Relaxed structures from a DFT study of interstitial Pd in GaSb (F-43m)

They can include metastable forms and reference structures, such as a clean host or a free molecule. Learned potentials proposed many of the starting structures, and made any amorphous part.

A periodic cell (Ga27PdSb27, charge +2), relaxed in r2SCAN+rVV10 with forces of up to 0.21 eV/Å left:
55
Lattice="9.157 0 -9.157 0 9.157 -9.157 9.157 9.157 0" pbc="T T T"
Ga 12.218 12.207 -18.299
Ga 15.262 15.253 -18.295
Sb 10.696 10.691 -16.755
Sb 13.76 13.678 -16.752
Sb 16.779 16.775 -16.779
Ga 12.273 15.29 -15.279
Ga 9.166 6.125 -15.239
Ga 12.207 9.146 -15.235
Sb 13.898 16.801 -13.772
Sb 10.692 7.62 -13.707
Sb 7.64 10.686 -13.704
Sb 13.746 10.655 -13.72
Sb 10.66 13.601 -13.734
Sb 16.817 13.727 -13.721
Pd 11.565 15.913 -12.831
Ga 9.172 3.07 -12.183
Ga 6.164 6.108 -12.192
Ga 12.211 6.09 -12.187
Ga 15.246 9.129 -12.191
Ga 9.167 9.151 -12.19
Ga 6.094 12.199 -12.187
Ga 12.21 12.155 -12.183
Ga 9.114 15.288 -12.132
Sb 10.694 4.567 -10.654
Sb 7.652 7.626 -10.652
Sb 13.733 7.603 -10.658
Sb 16.73 10.719 -10.708
Sb 13.68 13.778 -10.714
Sb 4.591 10.641 -10.644
Sb 10.676 10.654 -10.646
Sb 7.639 13.674 -10.643
Sb 10.617 16.803 -10.501
Ga 15.207 12.272 -9.19
Ga 9.067 0.146 -9.101
Ga 3.046 6.109 -9.082
Ga 9.176 6.113 -9.136
Ga 6.127 9.143 -9.115
Ga 12.203 9.134 -9.141
Ga 9.18 12.191 -9.102
Sb 7.594 4.594 -7.653
Sb 13.695 10.719 -7.66
Sb 4.588 7.624 -7.593
Sb 10.692 7.613 -7.605
Sb 7.652 10.649 -7.587
Sb 10.683 13.724 -7.585
Ga 6.139 0.135 -6.176
Ga 9.086 3.057 -6.153
Ga 3.057 3.068 -6.065
Ga 6.106 6.108 -6.073
Ga 9.18 9.135 -6.057
Ga 6.136 12.19 -6.053
Sb 7.628 7.612 -4.551
Sb 10.684 10.682 -4.553
Sb 4.588 4.567 -4.549
Ga 3.052 0.035 -3.039

A periodic cell (Ga27PdSb27, charge +4), relaxed in r2SCAN+rVV10 with forces of up to 0.14 eV/Å left:
55
Lattice="9.157 0 -9.157 0 9.157 -9.157 9.157 9.157 0" pbc="T T T"
Sb 13.72 13.721 -16.822
Sb 16.775 16.739 -16.798
Sb 10.73 10.703 -16.75
Ga 15.208 12.206 -15.291
Ga 9.191 12.222 -15.224
Sb 13.713 16.743 -13.909
Sb 13.72 10.64 -13.761
Sb 16.756 13.692 -13.78
Sb 10.678 7.594 -13.743
Sb 7.664 10.693 -13.684
Sb 10.702 13.753 -13.691
Ga 6.145 6.102 -12.184
Ga 9.16 9.116 -12.226
Ga 15.225 9.148 -12.217
Ga 12.161 12.133 -12.245
Pd 12.901 15.937 -11.525
Sb 10.684 4.554 -10.708
Sb 7.64 7.61 -10.666
Sb 13.707 7.61 -10.704
Sb 10.647 10.632 -10.682
Sb 4.587 10.68 -10.679
Sb 16.774 10.65 -10.723
Sb 13.739 13.54 -10.706
Sb 7.588 13.721 -10.686
Sb 10.509 16.783 -10.728
Ga 9.161 6.076 -9.194
Ga 15.231 6.12 -9.184
Ga 12.197 9.141 -9.185
Ga 6.103 9.16 -9.181
Ga 9.133 12.213 -9.204
Ga 3.063 6.146 -9.122
Ga 9.134 0.093 -9.047
Ga 6.199 3.022 -9.047
Sb 10.638 7.622 -7.673
Sb 10.667 13.699 -7.678
Sb 7.681 4.578 -7.586
Sb 4.602 7.628 -7.629
Sb 13.7 10.639 -7.641
Sb 7.612 10.688 -7.647
Ga 12.136 6.075 -6.191
Ga 6.196 0.083 -6.113
Ga 3.064 3.057 -6.109
Ga 0.006 6.106 -6.111
Ga 6.08 6.083 -6.121
Ga 3.041 9.121 -6.111
Ga 9.114 9.146 -6.143
Sb 4.563 4.563 -4.588
Sb 7.572 7.63 -4.616
Sb 10.653 10.634 -4.628
Ga 0.004 3.051 -3.051
Ga 6.08 3.066 -3.07
Ga 3.046 6.094 -3.073
Ga 9.053 6.091 -3.113
Ga 3.056 0.049 -3.029
Ga 3.044 3.061 -0.033

A periodic cell (Ga27PdSb27), relaxed in r2SCAN+rVV10:
55
Lattice="9.157 0 -9.157 0 9.157 -9.157 9.157 9.157 0" pbc="T T T"
Sb 10.704 10.632 -16.829
Sb 13.695 13.762 -16.783
Sb 16.846 16.733 -16.844
Ga 9.154 12.131 -15.329
Ga 15.352 18.29 -15.346
Ga 9.171 6.095 -15.234
Ga 12.225 9.159 -15.243
Ga 15.217 12.267 -15.216
Sb 10.556 13.728 -13.773
Sb 13.772 16.889 -13.774
Sb 10.687 7.641 -13.723
Sb 7.633 10.666 -13.748
Sb 13.706 10.704 -13.706
Sb 16.791 13.76 -13.7
Pd 13.117 14.349 -13.11
Ga 6.131 6.144 -12.162
Ga 12.199 6.102 -12.201
Ga 9.164 9.171 -12.2
Ga 15.239 9.161 -12.223
Ga 12.173 12.21 -12.165
Sb 10.672 4.584 -10.671
Sb 13.723 7.639 -10.686
Sb 16.836 10.625 -10.705
Sb 4.579 10.697 -10.685
Sb 10.653 10.711 -10.65
Sb 7.604 13.732 -10.679
Sb 10.752 16.717 -10.747
Sb 7.632 7.673 -10.65
Sb 13.793 13.721 -10.552
Ga 15.229 6.094 -9.163
Ga 12.202 9.169 -9.162
Ga 9.232 18.233 -9.226
Ga 6.184 2.963 -9.146
Ga 3.065 6.093 -9.112
Ga 9.144 6.111 -9.147
Ga 6.091 9.188 -9.131
Ga 9.126 12.239 -9.122
Sb 7.635 4.562 -7.631
Sb 4.584 7.636 -7.613
Sb 10.645 7.674 -7.634
Sb 7.59 10.727 -7.594
Sb 13.751 10.661 -7.629
Sb 10.689 13.729 -7.603
Ga 3.075 3.043 -6.102
Ga 6.108 6.092 -6.106
Ga 12.155 6.147 -6.127
Ga 9.129 9.194 -6.091
Sb 4.577 4.583 -4.573
Sb 7.612 7.643 -4.583
Sb 10.685 10.698 -4.578
Ga 3.07 0.026 -3.072
Ga 6.106 3.044 -3.069
Ga 0.004 3.058 -3.052
Ga 9.107 6.105 -3.056
Ga 3.053 3.057 -0.003

A periodic cell (Ga27PdSb27, charge +1, atomic moments summing to 0.6 μB), relaxed in r2SCAN+rVV10:
55
Lattice="9.157 0 -9.157 0 9.157 -9.157 9.157 9.157 0" pbc="T T T"
Ga 12.215 12.202 -18.282
Ga 15.271 15.269 -18.288
Sb 10.682 10.677 -16.762
Sb 13.771 13.691 -16.757
Sb 16.785 16.788 -16.763
Ga 12.26 15.257 -15.277
Ga 9.162 6.121 -15.236
Ga 12.206 9.153 -15.239
Sb 10.693 7.622 -13.706
Sb 7.632 10.676 -13.712
Sb 13.742 10.665 -13.718
Sb 10.675 13.629 -13.727
Sb 16.811 13.733 -13.71
Sb 13.851 16.791 -13.718
Pd 11.28 16.187 -13.108
Ga 9.167 3.06 -12.187
Ga 6.141 6.093 -12.168
Ga 12.211 6.091 -12.185
Ga 15.248 9.139 -12.199
Ga 3.08 9.195 -12.154
Ga 9.16 9.153 -12.193
Ga 6.113 12.203 -12.182
Ga 12.218 12.183 -12.184
Ga 9.121 15.259 -12.137
Sb 10.694 4.56 -10.653
Sb 7.652 7.621 -10.652
Sb 13.739 7.609 -10.663
Sb 10.684 10.664 -10.661
Sb 16.749 10.702 -10.697
Sb 13.706 13.752 -10.689
Sb 4.613 10.662 -10.625
Sb 7.645 13.688 -10.627
Sb 10.677 16.792 -10.536
Ga 12.201 9.136 -9.153
Ga 15.229 12.235 -9.168
Ga 9.097 0.079 -9.13
Ga 3.072 6.095 -9.095
Ga 9.17 6.099 -9.137
Ga 6.139 9.142 -9.105
Ga 9.188 12.187 -9.102
Sb 7.604 4.583 -7.638
Sb 4.592 7.624 -7.589
Sb 10.7 7.605 -7.614
Sb 7.669 10.648 -7.572
Sb 13.699 10.7 -7.649
Sb 10.689 13.73 -7.586
Ga 6.104 0.079 -6.139
Ga 3.055 3.059 -6.07
Ga 9.106 3.05 -6.133
Ga 6.105 6.1 -6.072
Ga 6.14 12.191 -6.057
Ga 9.204 9.12 -6.038
Sb 4.589 4.564 -4.545
Sb 7.627 7.608 -4.543
Sb 10.704 10.682 -4.535

A periodic cell (Ga27PdSb27, charge +3, atomic moments summing to 0.6 μB), relaxed in r2SCAN+rVV10 with forces of up to 0.12 eV/Å left:
55
Lattice="9.157 0 -9.157 0 9.157 -9.157 9.157 9.157 0" pbc="T T T"
Sb 10.721 10.698 -16.752
Sb 13.72 13.718 -16.825
Sb 16.777 16.748 -16.794
Ga 15.214 12.2 -15.295
Ga 9.192 12.231 -15.224
Sb 13.733 16.756 -13.9
Sb 13.723 10.643 -13.761
Sb 16.762 13.68 -13.772
Sb 10.678 7.592 -13.746
Sb 7.667 10.692 -13.694
Sb 10.709 13.755 -13.7
Ga 6.139 6.108 -12.22
Ga 9.162 9.117 -12.22
Ga 15.232 9.146 -12.218
Ga 12.173 12.147 -12.239
Pd 12.921 15.957 -11.499
Sb 10.677 4.554 -10.707
Sb 7.631 7.606 -10.682
Sb 13.712 7.609 -10.703
Sb 10.654 10.639 -10.687
Sb 4.576 10.671 -10.689
Sb 16.772 10.658 -10.714
Sb 13.739 13.561 -10.69
Sb 7.589 13.718 -10.693
Sb 10.517 16.779 -10.694
Ga 9.155 6.086 -9.188
Ga 15.236 6.116 -9.18
Ga 12.2 9.143 -9.181
Ga 6.094 9.151 -9.182
Ga 9.127 12.205 -9.201
Ga 9.125 0.101 -9.067
Ga 6.182 3.033 -9.071
Ga 3.033 6.136 -9.124
Sb 10.647 7.621 -7.671
Sb 7.61 10.674 -7.652
Sb 10.661 13.686 -7.665
Sb 7.671 4.579 -7.595
Sb 4.587 7.619 -7.636
Sb 13.708 10.652 -7.644
Ga 12.157 6.085 -6.184
Ga 6.182 0.094 -6.123
Ga 6.08 6.091 -6.117
Ga 3.045 9.122 -6.107
Ga 9.12 9.144 -6.139
Ga 12.208 12.206 -6.111
Ga 9.154 15.259 -6.113
Sb 4.562 4.558 -4.592
Sb 7.585 7.624 -4.61
Sb 10.66 10.63 -4.614
Ga 6.08 3.059 -3.069
Ga 3.045 6.09 -3.069
Ga 9.073 6.091 -3.098
Ga 9.157 12.201 -3.059
Ga 3.048 0.036 -3.043
Ga 3.041 3.056 -0.03

A periodic cell (Ga27PdSb27, charge +2), relaxed in r2SCAN+rVV10 with forces of up to 0.13 eV/Å left:
55
Lattice="9.157 0 -9.157 0 9.157 -9.157 9.157 9.157 0" pbc="T T T"
Sb 13.696 13.61 -16.772
Sb 16.949 16.766 -16.817
Sb 10.693 10.672 -16.746
Pd 14.55 15.995 -15.948
Ga 12.212 9.142 -15.233
Ga 6.111 9.174 -15.237
Ga 9.151 12.197 -15.234
Sb 16.72 13.777 -13.771
Sb 10.71 7.606 -13.689
Sb 7.65 10.618 -13.698
Sb 13.728 10.643 -13.694
Sb 10.689 13.672 -13.686
Sb 13.681 16.786 -13.554
Ga 18.243 12.267 -12.251
Ga 9.178 9.129 -12.16
Ga 6.108 12.186 -12.201
Ga 12.225 12.184 -12.154
Ga 9.155 15.258 -12.179
Ga 6.097 6.098 -12.127
Sb 10.632 4.574 -10.701
Sb 13.739 7.596 -10.655
Sb 16.736 10.708 -10.718
Sb 7.643 13.667 -10.652
Sb 10.67 16.774 -10.661
Sb 7.635 7.613 -10.63
Sb 10.696 10.64 -10.633
Sb 4.589 10.673 -10.648
Sb 13.72 13.714 -10.631
Ga 9.165 0.131 -9.209
Ga 12.136 3.049 -9.206
Ga 6.152 15.276 -9.164
Ga 6.096 3.059 -9.122
Ga 3.048 6.122 -9.126
Ga 9.149 6.095 -9.116
Ga 6.095 9.144 -9.122
Ga 12.23 9.13 -9.106
Ga 9.177 12.192 -9.108
Sb 7.63 4.549 -7.597
Sb 4.582 7.608 -7.596
Sb 10.671 7.605 -7.6
Sb 7.629 10.654 -7.611
Sb 13.746 10.659 -7.598
Sb 10.708 13.71 -7.608
Ga 3.064 3.05 -6.084
Ga 0.056 6.096 -6.069
Ga 6.101 6.084 -6.08
Ga 9.129 9.128 -6.089
Ga 6.089 12.164 -6.076
Ga 12.163 6.132 -6.03
Sb 4.585 4.546 -4.551
Sb 7.626 7.589 -4.553
Sb 10.617 10.707 -4.604
Ga 2.955 0.135 -3.003
Ga 3.069 6.085 -3.023
Ga 6.093 9.119 -3.039

A periodic cell (Ga27PdSb27, charge +2), relaxed in r2SCAN+rVV10:
55
Lattice="9.157 0 -9.157 0 9.157 -9.157 9.157 9.157 0" pbc="T T T"
Sb 13.733 13.698 -16.749
Sb 16.77 16.733 -16.748
Sb 10.618 10.672 -16.637
Ga 9.171 6.103 -15.224
Ga 12.207 9.163 -15.21
Ga 15.274 12.208 -15.223
Sb 10.667 7.633 -13.7
Sb 7.616 10.691 -13.719
Sb 13.722 10.689 -13.706
Sb 16.802 13.713 -13.698
Sb 10.672 13.751 -13.702
Sb 13.754 16.73 -13.715
Ga 9.17 3.036 -12.164
Ga 6.132 6.103 -12.164
Ga 12.188 6.126 -12.188
Ga 9.157 9.196 -12.192
Ga 15.225 9.168 -12.186
Ga 12.194 12.228 -12.189
Sb 10.674 4.584 -10.662
Sb 7.654 7.636 -10.67
Sb 13.711 7.626 -10.659
Sb 4.704 10.677 -10.693
Sb 10.681 10.691 -10.659
Sb 16.753 10.67 -10.668
Sb 13.735 13.724 -10.671
Sb 7.627 13.751 -10.652
Sb 10.676 16.691 -10.662
Pd 2.178 10.04 -10.005
Ga 9.083 0.026 -9.097
Ga 12.196 3.1 -9.135
Ga 3.062 6.086 -9.125
Ga 9.155 6.129 -9.139
Ga 15.227 6.111 -9.144
Ga 6.145 9.159 -9.123
Ga 12.19 9.166 -9.136
Ga 9.154 12.226 -9.144
Ga 15.233 12.199 -9.147
Sb 7.569 4.612 -7.657
Sb 10.676 7.626 -7.607
Sb 4.542 7.662 -7.642
Sb 7.643 10.688 -7.605
Sb 13.725 10.664 -7.612
Sb 10.676 13.717 -7.604
Ga 6.098 0.021 -6.08
Ga 9.076 3.183 -6.074
Ga 12.192 6.11 -6.092
Ga 6.057 6.152 -6.117
Ga 9.151 9.167 -6.091
Ga 12.194 12.196 -6.099
Sb 4.527 4.607 -4.602
Sb 7.582 7.653 -4.587
Sb 10.677 10.669 -4.569
Ga 3.099 0.031 -3.09
Ga 6.107 3.176 -3.093
Ga 9.09 6.14 -3.081

A periodic cell (Ga27PdSb27, charge +1, atomic moments summing to 0.6 μB), relaxed in r2SCAN+rVV10 with forces of up to 0.12 eV/Å left:
55
Lattice="9.157 0 -9.157 0 9.157 -9.157 9.157 9.157 0" pbc="T T T"
Ga 9.184 9.158 -18.266
Ga 15.263 15.292 -18.276
Sb 10.692 10.705 -16.755
Sb 13.742 13.753 -16.759
Sb 16.797 16.792 -16.752
Ga 9.135 6.127 -15.193
Ga 6.1 9.153 -15.247
Ga 12.218 9.214 -15.226
Ga 15.261 12.23 -15.232
Ga 12.216 15.279 -15.238
Sb 7.571 10.756 -13.758
Sb 13.751 10.689 -13.692
Sb 16.8 13.716 -13.687
Sb 10.696 13.754 -13.708
Sb 13.741 16.794 -13.71
Sb 10.629 7.693 -13.569
Ga 9.183 3.057 -12.159
Ga 6.115 6.13 -12.183
Ga 3.045 9.153 -12.194
Ga 15.282 9.173 -12.17
Ga 9.063 9.308 -12.169
Ga 12.221 12.237 -12.182
Ga 9.179 15.289 -12.185
Ga 12.199 6.145 -12.143
Sb 7.62 7.668 -10.666
Sb 10.688 10.713 -10.66
Sb 4.53 10.756 -10.717
Sb 7.588 13.783 -10.704
Sb 10.7 16.793 -10.651
Sb 10.675 4.608 -10.638
Sb 13.746 7.656 -10.642
Sb 16.812 10.683 -10.639
Sb 13.767 13.724 -10.645
Ga 3.1 6.132 -9.153
Ga 6.116 9.305 -9.226
Ga 9.074 12.222 -9.22
Ga 6.138 3.059 -9.111
Ga 12.2 3.094 -9.12
Ga 9.153 6.156 -9.13
Ga 12.207 9.18 -9.131
Sb 7.652 4.605 -7.607
Sb 4.719 7.697 -7.646
Sb 10.692 7.652 -7.603
Sb 7.631 10.712 -7.606
Sb 13.749 10.686 -7.609
Sb 10.649 13.617 -7.645
Pd 2.319 6.853 -6.813
Ga 9.174 3.09 -6.083
Ga 6.147 6.143 -6.081
Ga 9.161 9.178 -6.09
Ga 12.206 12.188 -6.083
Sb 4.513 4.662 -4.616
Sb 7.655 7.654 -4.543
Sb 10.681 10.682 -4.546
Ga 6.041 3.145 -3.092

A periodic cell (Ga27PdSb27), relaxed in r2SCAN+rVV10 with forces of up to 0.10 eV/Å left:
55
Lattice="9.157 0 -9.157 0 9.157 -9.157 9.157 9.157 0" pbc="T T T"
Sb 10.695 10.7 -16.799
Sb 13.722 13.742 -16.804
Sb 16.832 16.751 -16.838
Ga 12.21 9.179 -15.259
Ga 15.309 18.269 -15.316
Ga 15.232 12.239 -15.246
Sb 7.653 10.655 -13.779
Sb 13.779 16.751 -13.786
Sb 10.689 7.633 -13.749
Sb 13.699 10.724 -13.714
Sb 16.796 13.734 -13.733
Sb 10.657 13.774 -13.747
Ga 12.282 18.302 -12.279
Ga 6.123 6.098 -12.205
Ga 9.176 9.158 -12.223
Ga 15.241 9.182 -12.222
Ga 12.164 12.266 -12.178
Sb 10.686 4.582 -10.698
Sb 7.643 7.641 -10.695
Sb 13.722 7.641 -10.705
Sb 4.589 10.68 -10.707
Sb 10.656 10.691 -10.676
Sb 16.804 10.679 -10.703
Sb 13.761 13.745 -10.665
Sb 7.533 13.757 -10.737
Sb 10.742 16.874 -10.685
Pd 10.153 14.239 -10.175
Ga 9.153 6.104 -9.169
Ga 15.232 6.118 -9.173
Ga 6.111 9.162 -9.175
Ga 12.196 9.16 -9.184
Ga 15.286 12.194 -9.174
Ga 3.096 6.104 -9.118
Ga 9.099 12.186 -9.148
Sb 13.77 10.644 -7.664
Sb 7.632 4.577 -7.641
Sb 10.678 7.638 -7.65
Sb 4.591 7.656 -7.62
Sb 7.596 10.695 -7.614
Sb 10.707 13.709 -7.55
Ga 9.17 3.062 -6.118
Ga 0.006 6.1 -6.095
Ga 6.102 6.097 -6.115
Ga 12.194 6.101 -6.129
Ga 9.159 9.168 -6.124
Ga 12.268 12.144 -6.112
Sb 4.581 4.566 -4.596
Sb 7.607 7.661 -4.604
Sb 10.7 10.665 -4.59
Ga 6.109 3.005 -3.117
Ga 3.056 6.098 -3.073
Ga 9.139 6.18 -3.079
Ga 9.177 12.2 -3.068
Ga 0.02 0.021 -0.012
Ga 3.059 3.052 -0.028

A periodic cell (Ga27PdSb27), relaxed in r2SCAN+rVV10 with forces of up to 0.20 eV/Å left:
55
Lattice="9.157 0 -9.157 0 9.157 -9.157 9.157 9.157 0" pbc="T T T"
Ga 9.169 9.174 -18.282
Sb 10.685 10.712 -16.764
Sb 13.725 13.774 -16.765
Sb 16.763 16.838 -16.766
Ga 9.098 6.148 -15.218
Ga 12.193 9.184 -15.223
Ga 9.167 12.225 -15.227
Ga 15.246 12.243 -15.237
Sb 10.656 7.664 -13.713
Sb 7.62 10.721 -13.713
Sb 13.722 10.715 -13.712
Sb 10.683 13.764 -13.713
Sb 16.756 13.766 -13.692
Sb 13.73 16.823 -13.709
Ga 9.181 3.089 -12.22
Ga 6.083 6.139 -12.165
Ga 12.194 6.151 -12.187
Ga 9.135 9.187 -12.185
Ga 15.247 9.177 -12.2
Ga 12.184 12.221 -12.186
Ga 9.166 15.284 -12.179
Sb 10.683 4.61 -10.669
Sb 7.618 7.663 -10.655
Sb 13.72 7.673 -10.662
Sb 4.571 10.719 -10.66
Sb 10.654 10.714 -10.658
Sb 16.833 10.676 -10.711
Sb 13.718 13.748 -10.672
Sb 7.615 13.776 -10.663
Sb 10.692 16.813 -10.658
Ga 6.174 3.031 -9.204
Ga 12.205 3.086 -9.133
Ga 3.026 6.119 -9.103
Ga 9.162 6.137 -9.148
Ga 15.247 6.146 -9.135
Ga 6.091 9.186 -9.137
Ga 12.187 9.192 -9.139
Ga 9.115 12.228 -9.139
Pd 4.739 4.61 -7.734
Sb 7.671 4.602 -7.612
Sb 4.572 7.677 -7.593
Sb 10.673 7.663 -7.612
Sb 7.609 10.707 -7.602
Sb 13.75 10.71 -7.647
Sb 10.597 13.783 -7.605
Ga 6.088 0.045 -6.077
Ga 3.073 3.134 -6.126
Ga 12.202 6.142 -6.079
Ga 6.144 6.154 -6.074
Ga 9.172 9.204 -6.083
Sb 10.723 10.739 -4.589
Sb 4.588 4.643 -4.538
Sb 7.657 7.676 -4.548
Ga 3.051 0.035 -3.033
Ga 6.096 3.084 -3.028

A periodic cell (Ga27PdSb27, charge +3, atomic moments summing to 0.6 μB), relaxed in r2SCAN+rVV10 with forces of up to 0.20 eV/Å left:
55
Lattice="9.157 0 -9.157 0 9.157 -9.157 9.157 9.157 0" pbc="T T T"
Ga 15.317 15.306 -18.29
Sb 10.702 10.643 -16.765
Sb 13.641 13.698 -16.796
Sb 16.837 16.774 -16.756
Ga 6.135 9.148 -15.254
Ga 9.185 12.198 -15.261
Ga 15.249 12.213 -15.192
Ga 12.234 15.325 -15.172
Sb 10.697 7.576 -13.726
Sb 7.668 10.647 -13.744
Sb 13.737 10.596 -13.729
Sb 10.72 13.68 -13.722
Sb 16.826 13.688 -13.706
Sb 13.813 16.771 -13.683
Ga 6.137 6.051 -12.184
Ga 3.107 9.138 -12.171
Ga 9.148 9.114 -12.218
Ga 6.1 12.156 -12.249
Ga 12.24 12.187 -12.19
Ga 9.262 15.314 -12.196
Sb 7.681 13.657 -10.802
Sb 10.692 4.537 -10.684
Sb 7.659 7.566 -10.673
Sb 13.754 7.557 -10.703
Sb 10.705 10.588 -10.696
Sb 16.818 10.634 -10.664
Sb 4.627 10.652 -10.651
Sb 13.768 13.673 -10.668
Sb 10.752 16.767 -10.623
Ga 6.094 9.074 -9.169
Ga 3.033 12.156 -9.182
Ga 6.14 3.017 -9.149
Ga 9.182 6.069 -9.146
Ga 0.034 9.145 -9.141
Ga 12.262 9.121 -9.13
Ga 9.256 12.157 -9.131
Ga 12.25 15.2 -9.145
Pd 7.013 13.035 -8.31
Sb 7.66 4.53 -7.631
Sb 4.593 7.558 -7.611
Sb 10.709 7.584 -7.636
Sb 7.629 10.498 -7.605
Sb 13.774 10.64 -7.626
Sb 10.733 13.682 -7.597
Ga 3.1 3.01 -6.098
Ga 6.148 6.066 -6.111
Ga 3.059 9.109 -6.116
Ga 9.172 15.215 -6.11
Ga 9.259 9.128 -6.018
Sb 4.606 4.54 -4.59
Sb 7.653 7.575 -4.571
Sb 10.75 10.661 -4.528
Ga 3.066 6.055 -3.063
Ga 0.018 3.014 -3.031
Ga 6.159 9.13 -3.036

A periodic cell (Ga27PdSb27, charge +2), relaxed in r2SCAN+rVV10:
55
Lattice="9.157 0 -9.157 0 9.157 -9.157 9.157 9.157 0" pbc="T T T"
Ga 12.211 12.2 -18.298
Ga 15.269 15.271 -18.286
Sb 10.693 10.68 -16.751
Sb 13.762 13.674 -16.761
Sb 16.788 16.779 -16.765
Ga 12.271 15.288 -15.287
Ga 9.165 6.127 -15.232
Ga 12.209 9.156 -15.23
Ga 15.294 12.2 -15.211
Sb 10.695 7.62 -13.703
Sb 7.646 10.682 -13.701
Sb 13.746 10.661 -13.715
Sb 10.684 13.625 -13.714
Sb 16.815 13.727 -13.712
Sb 13.877 16.777 -13.741
Pd 11.369 16.111 -13.029
Ga 9.165 3.062 -12.186
Ga 6.152 6.098 -12.165
Ga 12.21 6.094 -12.185
Ga 15.245 9.135 -12.195
Ga 9.166 9.154 -12.189
Ga 6.097 12.199 -12.187
Ga 12.222 12.178 -12.173
Sb 10.693 4.556 -10.657
Sb 13.738 7.599 -10.661
Sb 10.682 10.656 -10.651
Sb 16.743 10.699 -10.701
Sb 13.704 13.756 -10.692
Sb 7.658 7.619 -10.647
Sb 4.596 10.633 -10.641
Sb 7.635 13.673 -10.637
Sb 10.651 16.771 -10.521
Ga 12.205 9.135 -9.152
Ga 15.225 12.245 -9.172
Ga 9.094 0.113 -9.119
Ga 3.071 6.098 -9.087
Ga 9.173 6.098 -9.137
Ga 6.132 9.143 -9.11
Ga 9.185 12.199 -9.105
Sb 13.697 10.7 -7.653
Sb 7.6 4.582 -7.64
Sb 4.591 7.622 -7.585
Sb 10.693 7.607 -7.617
Sb 7.656 10.653 -7.584
Sb 10.685 13.727 -7.582
Ga 6.123 0.116 -6.147
Ga 3.056 3.066 -6.073
Ga 9.108 3.068 -6.134
Ga 6.101 6.101 -6.072
Ga 9.188 9.134 -6.056
Sb 7.621 7.611 -4.554
Sb 10.691 10.679 -4.551
Sb 4.585 4.56 -4.547
Ga 3.056 0.04 -3.027
Ga 9.107 6.13 -2.979

A periodic cell (Ga27PdSb27, charge +2), relaxed in r2SCAN+rVV10 with forces of up to 0.12 eV/Å left:
55
Lattice="9.157 0 -9.157 0 9.157 -9.157 9.157 9.157 0" pbc="T T T"
Sb 13.894 13.754 -16.869
Sb 10.676 10.568 -16.819
Sb 16.807 16.805 -16.79
Pd 11.501 12.948 -15.983
Sb 13.693 10.743 -13.803
Sb 10.691 7.615 -13.74
Sb 7.647 10.643 -13.724
Sb 16.812 13.741 -13.742
Sb 13.755 16.758 -13.742
Sb 10.638 13.761 -13.587
Ga 15.215 9.229 -12.282
Ga 6.129 6.107 -12.206
Ga 9.194 9.157 -12.195
Ga 12.225 12.23 -12.168
Sb 13.694 7.68 -10.758
Sb 10.696 4.569 -10.707
Sb 7.655 7.618 -10.683
Sb 4.609 10.638 -10.695
Sb 10.69 10.689 -10.672
Sb 16.754 10.708 -10.741
Sb 7.632 13.749 -10.702
Sb 13.76 13.743 -10.669
Sb 10.703 16.808 -10.679
Ga 15.293 6.264 -9.261
Ga 6.116 3.066 -9.152
Ga 3.059 6.114 -9.159
Ga 9.182 6.098 -9.158
Ga 12.213 9.182 -9.156
Ga 18.251 9.181 -9.239
Ga 9.17 12.249 -9.17
Ga 6.14 9.157 -9.148
Sb 7.666 10.688 -7.655
Sb 7.643 4.57 -7.637
Sb 4.603 7.614 -7.647
Sb 10.69 7.631 -7.644
Sb 13.746 10.681 -7.638
Sb 10.697 13.74 -7.636
Ga 6.108 0.013 -6.116
Ga 9.131 3.095 -6.058
Ga 0.014 6.113 -6.12
Ga 6.106 6.088 -6.124
Ga 12.216 6.152 -6.126
Ga 3.071 9.127 -6.115
Ga 9.176 9.184 -6.125
Ga 6.161 12.228 -6.125
Ga 12.217 12.21 -6.12
Sb 4.59 4.559 -4.596
Sb 7.585 7.678 -4.64
Sb 10.697 10.678 -4.591
Ga 0.019 3.065 -3.075
Ga 6.119 3.072 -3.061
Ga 3.059 6.087 -3.083
Ga 12.22 9.163 -3.077
Ga 9.08 6.262 -3.036
Ga 3.111 3.089 -0.062

A periodic cell (Ga27PdSb27, charge +1, atomic moments summing to 0.6 μB), relaxed in r2SCAN+rVV10 with forces of up to 0.25 eV/Å left:
55
Lattice="9.157 0 -9.157 0 9.157 -9.157 9.157 9.157 0" pbc="T T T"
Sb 13.708 13.782 -16.873
Sb 10.72 10.656 -16.822
Sb 16.86 16.775 -16.8
Ga 6.17 9.132 -15.269
Ga 9.224 12.178 -15.267
Ga 12.236 15.268 -15.247
Sb 10.75 7.604 -13.752
Sb 13.738 10.709 -13.821
Sb 16.786 13.75 -13.818
Sb 13.783 16.779 -13.751
Sb 7.701 10.648 -13.742
Sb 10.718 13.723 -13.746
Ga 6.145 6.097 -12.232
Ga 9.23 9.121 -12.209
Ga 6.174 12.174 -12.215
Ga 12.246 12.203 -12.232
Ga 9.201 15.271 -12.241
Ga 12.242 18.298 -12.24
Sb 10.693 4.448 -10.76
Sb 7.661 7.615 -10.705
Sb 13.957 7.651 -10.721
Sb 4.619 10.654 -10.718
Sb 10.743 10.668 -10.702
Sb 16.825 10.683 -10.72
Sb 7.706 13.717 -10.721
Sb 13.776 13.722 -10.714
Sb 10.724 16.782 -10.71
Pd 11.487 6.85 -9.943
Ga 6.131 9.133 -9.189
Ga 12.271 9.188 -9.163
Ga 3.083 12.164 -9.201
Ga 9.222 12.204 -9.19
Ga 15.296 12.195 -9.193
Ga 6.219 15.232 -9.167
Ga 12.251 15.247 -9.191
Ga 9.193 18.303 -9.194
Ga 9.138 6.107 -9.141
Sb 4.612 7.611 -7.663
Sb 7.622 10.719 -7.698
Sb 10.739 13.721 -7.659
Sb 7.676 4.522 -7.641
Sb 13.802 10.656 -7.636
Sb 10.661 7.652 -7.518
Ga 6.079 12.261 -6.198
Ga 3.102 3.041 -6.133
Ga 0.074 6.097 -6.128
Ga 6.144 6.093 -6.142
Ga 3.076 9.129 -6.144
Ga 9.112 9.266 -6.107
Sb 4.653 4.528 -4.597
Sb 7.658 7.623 -4.619
Sb 10.726 10.686 -4.606
Ga 6.157 9.246 -3.164
Ga 9.117 12.198 -3.162
Ga 3.182 6.119 -3.108
